Compound & Symmetry & System & Functional & Remark & Average volume per atom [Å³/atom] & measured \\
\hline
CaCu2O2 & I41/amd & - & SevenNet-l3i5 (machine-learned potential) & - & 13 & - \\
As2CoLi2Mn & P-4m2 & biaxial ε_∥ = +1.2%, (001) plane & DFT (PBE) & doubtful & 15 & - \\
Al2Ni & Immm & biaxial ε_∥ = -1.6%, (001) plane & RPBE & - & 14 & - \\
ordered Sn0.25Ge0.75Te & C2/m & - & DFT-LDA & - & 27 & - \\
GeSi2 & P-3m1 & - & GFN1-xTB (tight binding) & - & 23 & - \\
C2SiTaTi2 & P-6m2 & +1.6% strain applied along the [11-20] axis & r2SCAN meta-GGA & - & 12 & - \\
Cs3RbF4 & Cmmm & - & PET-MAD-S 1.6 (machine-learned potential) & - & 26 & - \\
silicon-II & - & - & DFT (PBEsol) & - & 15 & Si (Fd-3m): volume 20.02 Å³/atom (diffraction) \\